Calculated properties

According to GGA-PBEsol, VHfB2 (space group P4/mmm) has a formation energy from the elements of -0.3 eV per atom. According to SevenNet-0 (machine-learned potential), TaW (space group Pm-3m) (1 + 1 superlattice) has a cell volume per atom of 17 Å3/atom. At the r²SCAN level, wurtzite CdTe (space group P6_3mc) shows a cell volume per atom of 35 Å3/atom. As measured, CdTe (F-43m) has a volume of 34.01 Å³/atom (diffraction). At the HSE level, BeTe (space group F-43m) (-2% [111] uniaxial strain) shows a calculated band gap of 2.4 eV. In the lab, unstrained BeTe (F-43m) shows a band gap of 2.8 eV (indirect). According to GGA-PBEsol, ZrTi2C3 (space group I4/mmm) has a mass density of 5.634 g cm⁻³, a mean nearest-neighbor separation of 2.137 Å, a unit-cell edge length a of 3.148 Å, a c-axis length of 13.26 Å and an average Ti-site bond length (6 nearest neighbors) of 2.209 Å. According to GGA-PBEsol, Cu2O (space group Pn-3m) (+1.5% biaxial strain in the (001) plane, other dimensions held) has a calculated smallest valence-to-conduction band gap at the same k-point of 0.457 eV. In the lab, unstrained Cu2O (Pn-3m) shows a band gap of 2.17 eV (300 K, direct). At the HSE06@PBE level, AlBAs2 (space group P-4m2) (+0.5% uniaxial strain along [100]) shows a calculated smallest valence-to-conduction band gap at the same k-point of 1.329 eV. According to SCAN, cubic BAs (space group F-43m) (+4.5% [111] uniaxial strain, lateral dimensions fixed) has a calculated smallest valence-to-conduction band gap at the same k-point of 2.717 eV. When unstrained BAs (zinc blende, F-43m) is measured, the smallest direct gap is 4.12 eV (300 K, spectroscopic ellipsometry). At the PET-OMAD-S (machine-learned potential) level, SnInNb6 (space group Pm-3) (remark: doubtful: the cell is unstable against strain in DFT) shows a K_0 of 150 GPa. At the r²SCAN level, AlB2-type ZrB2 (space group P6/mmm) shows a bulk resistivity at room temperature of 5 μΩ·cm. Measurements on it find a resistivity of 10 μΩ cm (AlB2-type hexagonal, ceramic, 300 K, four-probe ac resistivity). According to PET-OMAD-S (machine-learned potential), ordered Ba0.5Sr0.5MoO4 (space group I-4) has a VRH shear modulus G of 27.76 GPa, an isotropic Young's modulus in the Voigt–Reuss–Hill (VRH) scheme of 72.73 GPa, a highest Γ-point phonon frequency of the simulation cell of 877.4 cm-1, a mixing enthalpy with respect to I41/a BaMoO4 and I41/a SrMoO4 of 8.544 meV/atom, a Poisson's ratio (Voigt–Reuss–Hill average) of 0.310 and a speed of sound (longitudinal, polycrystalline) of 4.541 km/s. According to GGA-PBEsol, GeC (space group R-3m) has a K_0 of 163 GPa. At the WC level, Sn2Cu3Pd3 (space group P-6m2) (lattice parameters set to Ni3Cu3Sn2 values) shows a density of states within about 0.2 eV of the Fermi energy of 0.370 states/eV per atom. At the GFN1-xTB (tight binding) level, diamond-cubic Ge (space group Fd-3m) (-0.75% biaxial strain in the (001) plane) shows a cell volume per atom of 24 Å3/atom. In experiments on unstrained Ge (Fd-3m), the volume is 22.63 Å³/atom (diffraction). According to AM05, delta′-NbN has a density of states within about 0.2 eV of the Fermi energy of 0.200 states/eV per atom, a mean magnitude of the group velocity on the Fermi surface of 4.826 10⁵ m/s, a polarization-averaged intraband plasma energy of 3.522 eV, a Drude plasma frequency for light polarized in the basal plane of 3.287 eV, an intraband plasma frequency ω_p (E ∥ c) of 3.952 eV and a (ρλ)_avg over directions of 20.37 10⁻¹⁶ Ω m². As measured, NbN (Fm-3m) has a plasma energy of 8.89 eV (film, Drude-Lorentz fit to a published dielectric function), a plasma energy of 10.6 eV (film, ellipsometry) and a plasma energy of 7.17 eV (film, 295 K, Drude-Lorentz fit to published optical spectra). According to r²SCAN, NaPCO (space group R3m) has a hole effective mass m_h* harmonically averaged over directions of 1.238 mₑ.